First-principles data

[PET-MAD-S 1.6 (machine-learned potential)] ordered In0.4Ga0.6Sb (R3m): atomic volume = 31 A^3/atom
[PET-OMat-S (machine-learned potential)] MoCu3Al2 (P4/mmm): atomic volume = 13 A^3/atom
[DFT-PBEsol] ordered MgSnSe1.5Te0.5 (Cm), -3% biaxial strain in the (100) plane: atomic volume = 24 A^3/atom
[PET-MAD-S 1.6 (machine-learned potential)] NbN (Fm-3m): atomic volume = 11 A^3/atom [experimental value: volume 10.50 Å³/atom (diffraction)]